First-principles data

We ran WC on WCoPt [Imm2] and found that its density of states within about 0.2 eV of the Fermi level is 0.784 states/eV per atom and its mean Fermi velocity is 3.968 10⁵ m/s.

When Sc$_{2}$CH$_{2}$ [P$\bar{3}$m1] ((0001) in-plane biaxial strain of +1%, no out-of-plane cell relaxation) is calculated with WC, the density of states within about 0.2 eV of the Fermi level is 0.146 states/eV per atom, the energy relative to the unstrained cell is 1.620 meV/atom and the mean in-plane stress, positive in tension is 3.182 GPa.

We ran HSE06+D3(BJ) on Al$_{5}$N$_{4}$ [R$\bar{3}$m] and found that its density of states within about 0.2 eV of the Fermi level is 0.037 states/eV per atom.

Experiment gives LaFeO3 (orthorhombic perovskite, Pnma) an ordered moment of 3.9 μB (for Fe). When cubic perovskite lanthanum iron oxide is calculated with LAK, the density of states within about 0.2 eV of the Fermi level is 0.247 states/eV per atom, the spin polarisation near the Fermi level is -22.23 % and the largest spin moment on one atom is 3.978 μB.

We ran r2SCAN on Ge$_{3}$S$_{2}$Se$_{2}$Te$_{2}$ [P3m1] and found that its density of states within about 0.2 eV of the Fermi level is 0.501 states/eV per atom.

When Re2S3Se [Pm] is calculated with rVV10, the density of states within about 0.2 eV of the Fermi level is 0.315 states/eV per atom.

We ran SG4 on MgYScIn [F-43m] and found that its density of states within about 0.2 eV of the Fermi level is 0.773 states/eV per atom, its mean Fermi velocity is 2.649 10⁵ m/s, its shear modulus (Hill average) is 32.32 GPa, its Young's modulus (Hill average) is 82.26 GPa, its elastic constant C11 is 75.44 GPa and its elastic constant C12 is 52.70 GPa.

We ran HSE03 on YAuNiGe$_{2}$ [I$\bar{4}$m2] (lattice parameters set to YCuNiGe$_{2}$ values) and found that its density of states within about 0.2 eV of the Fermi level is 0.295 states/eV per atom.

When MgScCu [Cmcm] is calculated with r2SCAN, the density of states within about 0.2 eV of the Fermi level is 0.652 states/eV per atom, the Drude plasma energy (mean over directions) is 4.496 eV and the resistivity times mean free path, ρλ (mean over directions) is 12.15 10⁻¹⁶ Ω m².

We ran HSE12 on GaAl$_{5}$ [P$\bar{3}$m1] and found that its density of states within about 0.2 eV of the Fermi level is 0.313 states/eV per atom.

We ran r2SCAN on TiV2Mn3 [P4/mmm] (remark: doubtful) and found that its density of states within about 0.2 eV of the Fermi level is 0.605 states/eV per atom, its spin polarisation near the Fermi level is -20.25 % and its largest spin moment on one atom is 2.773 μB.

When NbSiP [P4/nmm] (+4.5% shear strain between [001] and [110]) is calculated with HSE06, the density of states within about 0.2 eV of the Fermi level is 0.147 states/eV per atom, the energy relative to the unstrained cell is 5.073 meV/atom and the shear stress is 3.217 GPa.